Simulation summary

Nb6Mo5Pt (space group C2/m), neutral molybdenum-on-niobium antisite defect (Mo_Nb) (next to 7 Mo, 6 Nb and 1 Pt), 24-atom cell, from the pure elements by DFT-PBEsol -> defect formation energy 0.42 eV
HfZr2TiTe8 (space group P2/m), antimony-on-tellurium substitution (Sb_Te) (next to 1 Ti and 2 Zr), 1 in 16 by MACE-MPA-0 (machine-learned potential) (remark: doubtful: it includes the strain energy of another functional's geometry) -> substitution energy 1.30 eV
BaScV2O8 (space group P-3m1), neutral scandium-on-vanadium antisite defect (Sc_V), 36-atom cell by AM05 (remark: doubtful: a missing or small moment may come from starting with too little spin, or none) -> net spin moment of the cell 0.002 μB, largest spin moment on one atom 0.001 μB
Ba3In2O6 (space group I4/mmm) by MACE-MPA-0 (machine-learned potential) -> volume 18.1 Å³/atom; vs experiment: volume 17.29 Å³/atom (diffraction)
In5Sb3S3 (space group Pmm2) by sX-LDA -> median energy of the optical transitions 3.671 eV
InGa3Al2As6 (space group P1) by vdW-DF2 -> calculated gap between filled and empty levels 0.168 eV
Cu2CdSnTe4 (space group Fmm2) by DFT-r2SCAN -> calculated band gap 0.16 eV
Fr2NbBr6 (space group Fm-3m), (111) slab, 12.4 Å film by DFT-r2SCAN -> work function 3.96 eV
In3Ga2P3Sb2 (space group F222) by DFT-r2SCAN -> volume 26.9 Å³/atom
Cu3Au-type MnNi3, (311) slab, 6.3 Å film by DFT-r2SCAN -> net moment 1.53 μB/atom
Y3Cu2Zn4, (001) film, about 8 Å thick (on the ordered crystal's own axes) by vdW-DF-cx -> density of states within about 0.2 eV of the Fermi level 0.929 states/eV per atom
Rh3CuGa4 (space group C2/m), iridium-on-rhodium substitution (Ir_Rh) (12-fold site), 1 in 12 by r²SCAN+rVV10 -> density of states within about 0.4 eV of the Fermi level 0.288 states/eV per atom
Y4Ru2Ag, (0001)-oriented slab, about 8 Å thick (on the ordered crystal's own axes), with Er for the outermost Y by PBEsol+DMFT (remark: 4f levels left out) -> calculated band gap 0.00 eV
YbNiC2 (space group Amm2), (010) surface, 4.5 Å film by DFT-PBEsol -> surface energy 2.18 J/m2
Zr2CSi (space group Pmn2_1), (100) slab, 8.0 Å film by DFT-PBEsol -> surface energy 1.76 J/m2
MgIrAgIn (space group F-43m), (110) surface, 6.8 Å film by DFT-r2SCAN -> work function 4.35 eV
Tl5F3Br2 (space group C2/m), S substituting for Br, 25% S by DD-RSH-CAM -> calculated widest gap near the Fermi level 1.543 eV, calculated gap between filled and empty levels 1.219 eV
CsRb2Au3As2 (space group C2/m) by r²SCAN0 -> calculated band gap 2.50 eV
HfNbTi3C5 (space group R3m), neutral hydrogen interstitial defect (H_i), 40-atom cell by HSE12 -> density of states within about 0.4 eV of the Fermi level 0.162 states/eV per atom
Cs2TeCl4Br2 (space group I4/mmm), neutral cesium monovacancy (V_Cs), 36-atom cell by DFT-r2SCAN (remark: doubtful: the moment doesn't fit the electron count, so bands are partly filled on this k-mesh) -> net spin moment of the cell 0.750 μB, largest spin moment on one atom 0.036 μB
Ti3IrCo2 (space group P-3m1), (10-10) surface, 11.0 Å film by vdW-DF-cx (remark: doubtful) -> work function 3.60 eV
Ni2SiO4 (nickel(II) orthosilicate) (space group Fd-3m), scandium-on-nickel substitution (Sc_Ni), 1 in 16 by DFT-r2SCAN -> substitution energy -4.38 eV
Ca2In2S5 (space group P-3m1), 2D sheet, 2 layers by r²SCAN+D3(BJ) -> cleavage energy 0.28 J/m2
Ti10BC5Si4 (space group P2/m) by r²SCAN+D3(BJ)-ATM (remark: doubtful: it includes the strain energy of another functional's geometry) -> energy of formation -0.89 eV/atom
Ca2SiO4 (C2S) (space group C2/c), (001) slab, 8.9 Å film by DFT (LDA) -> electron affinity 2.70 eV
SrMg6Ge2 (space group P4/mmm), bismuth-on-germanium substitution (Bi_Ge), 1 in 8 by DFT-r2SCAN -> substitution energy 0.14 eV
Ti4IrCo (space group P4/mmm), (110) surface, 8.5 Å film by r²SCAN+rVV10 -> net moment 0.23 μB/atom
BaZnCl4 (space group Pbcn), (001) slab, 6.8 Å film by DFT-HSE06 -> mean distance to the nearest neighbour 2.411 Å, distance between the film's outermost nuclei 6.636 Å, shortest distance between two atoms 2.238 Å
Rb2LiSb (space group Cmcm) by vdW-DF-C09 (remark: doubtful: it includes the strain energy of another functional's geometry) -> energy of formation -0.56 eV/atom
Ir3Ni (space group P4/mmm) by DFT-r2SCAN -> density of states within about 0.2 eV of the Fermi level 0.970 states/eV per atom, mean Fermi velocity 4.594 10⁵ m/s
ZrRhSn (space group P-62c), bismuth-on-tin substitution (Bi_Sn), 1 in 12 by DFT-PBEsol -> substitution energy 0.94 eV
Hf6AlAs2 (space group P-62m), (10-10) surface, 6.3 Å film by TM -> density of states within about 0.2 eV of the Fermi level 1.171 states/eV per atom